We ran r2SCAN on SiPb in P63/mmc and found that its volume is 25.1 Å3/atom. When a nanosheet of SnCaSe2Te (fixed PbSnSe2Te cell) is calculated with rev-vdW-DF2, the mean nearest-neighbor separation is 2.829 Å, the thickness t measured between outermost atomic centres is 7.216 Å and the average of the 3 shortest interatomic distances from the Ca site is 2.761 Å. When CuInPI in I212121 (+3% biaxial strain in the (100) plane, other dimensions held) is calculated with PET-OMat-S (machine-learned potential), the elastic strain energy is 11.61 meV/atom and the mean in-plane stress (negative in compression) is 2.037 GPa. We ran PBEsol on HfRh3 in Pm-3m (at 15 GPa) (remark: without LO-TO splitting) and found that its ω_max(Γ) is 242 cm⁻¹. When Mn3CrGe4 in R3 (uniaxial [0001] strain of -3.6%) is calculated with PET-OMat-S (machine-learned potential), the volume is 13.6 Å3/atom. We ran MACE-MPA-0 (machine-learned potential) on Mn2PtFe in F-43m and found that its volume is 13.7 Å3/atom. We ran PBEsol on NiNaKF4 in I4mm (+2% strain along the [110] axis, no transverse cell relaxation) and found that its mean nearest-neighbor separation is 2.112 Å, its minimum distance from Na to its nearest neighbors is 2.408 Å and its distance from Na to its farthest first-shell neighbor is 2.864 Å. Experiment gives CaBaC2O6 (P21/m) a highest zone-centre phonon of 1511 cm⁻¹ (295 K, Raman scattering). We ran PBEsol+D3(BJ) on CaBaC2O6 in R-3m (remark: without LO-TO splitting) and found that its ω_max(Γ) is 1475 cm⁻¹. When a sheet of In4Se3S (+4% biaxial strain in its plane) is calculated with HSE06@PBE (remark: doubtful), the ionization potential (IP) is 6.21 eV. When MoLa2SbTe2 in P-4m2 is calculated with LDA (VWN), the average DOS within approximately ±0.2 eV of the Fermi level is 1.014 states/eV per atom. When Co2RhAl in R-3m is calculated with MACE-MPA-0 (machine-learned potential), the Hill shear modulus is 85.27 GPa, the Hill-averaged Young's modulus is 220.3 GPa, the C11 is 297.3 GPa, the C12 is 110.7 GPa, the C13 is 103.7 GPa and the C33 is 363.9 GPa. When unstrained GaN (2H, P63mc) is measured, the band gap is 3.44 eV (direct). When GaN (gallium nitride) in P63/mmc (fixed AlN cell) is calculated with rev-vdW-DF2, the calculated electronic band gap is 1.80 eV. In the lab, unstrained GaP (F-43m) shows a smallest direct gap of 2.74 eV (gap at the Γ point). We ran PBE on zinc-blende gallium phosphide in F-43m (under biaxial strain of +0.8% in the (001) plane) and found that its calculated direct gap E_g,dir is 1.458 eV. We ran MACE-MPA-0 (machine-learned potential) on NbTiSr2O6 in P4/mmm (under biaxial strain of +0.75% in the (001) plane) and found that its elastic strain energy is 1.602 meV/atom and its mean in-plane stress (negative in compression) is 2.591 GPa. When LiAlZr2O6 in Pmm2 is calculated with PBE, the CBM effective mass is 0.55 m0. We ran r2SCAN on a sheet of CoBr2 and found that its maximum local spin moment is 2.591 Bohr magnetons. We ran PBE+D3 on Ga5InSe4S2 in Cm (under biaxial strain of +3.6% in the (100) plane) and found that its CBM effective mass is 0.12 m0. We ran rev-vdW-DF2 on CuMgO2 in P4/nmm (remark: doubtful) and found that its average DOS within approximately ±0.2 eV of the Fermi level is 0.381 states/eV per atom. When Co2GeWO7 in Cm (fixed Co2SnWO7 cell) is calculated with PBEsol, the mean nearest-neighbor separation is 1.825 Å and the average of the 5 shortest interatomic distances from the Ge site is 1.980 Å. We ran PET-OMat-S (machine-learned potential) on InBSb2 in R3m (remark: without LO-TO splitting) and found that its ω_max(Γ) is 492 cm⁻¹. When Sn2Si in Imma is calculated with GFN1-xTB (tight binding), the volume is 29.3 Å3/atom. When TiWCSi in R3m is calculated with r2SCAN+rVV10, the average DOS within approximately ±0.2 eV of the Fermi level is 0.692 states/eV per atom and the mean Fermi speed is 3.887 10⁵ m/s. When WTeO6 in P4mm is calculated with PBE, the Hill shear modulus is 112.4 GPa, the Hill-averaged Young's modulus is 278.6 GPa, the C11 is 346.9 GPa, the C12 is 199.0 GPa and the C13 is 45.40 GPa. We ran vdW-DF-cx on AuBr in P42/ncm (remark: without LO-TO splitting) and found that its ω_max(Γ) is 241 cm⁻¹. In the lab, Co (P63/mmc) shows a band gap of 0 eV (a metal, no gap). When hcp cobalt in P63/mmc is calculated with PBE, the calculated electronic band gap is 0.00 eV. When CdI2-type hafnium diselenide (shear strain of +1.5% between the [11-20] and [0001] directions) is calculated with PBE+D3(BJ), the mean nearest-neighbor separation is 2.665 Å, the minimum distance from Se to its nearest neighbors is 2.665 Å and the distance from Se to its farthest first-shell neighbor is 2.667 Å. We ran LAK on Fe4NiZnO8 in R3m and found that its maximum local spin moment is 4.177 Bohr magnetons. When ZnMgO2 in P3m1 (uniaxial [0001] strain of -1%) is calculated with rigid-ion Morse (force field) (remark: without LO-TO splitting), the ω_max(Γ) is 637 cm⁻¹. When Ge3Sn2SiN8 in Pm is calculated with PBEsol, the volume is 13.3 Å3/atom. When WAlGaO6 in P-421m is calculated with PBE, the CBM effective mass is 0.74 m0. We ran GW (G₀W₀@PBE) on GeSiO4 in Cmmm (shear strain of +4.5% between the [001] and [010] directions) and found that its calculated direct gap E_g,dir is 5.012 eV. We ran MACE-MPA-0 (machine-learned potential) on Pt2GeSi in Pmc21 (under biaxial strain of +0.75% in the (001) plane) and found that its elastic strain energy is 1.204 meV/atom and its mean in-plane stress (negative in compression) is 1.594 GPa.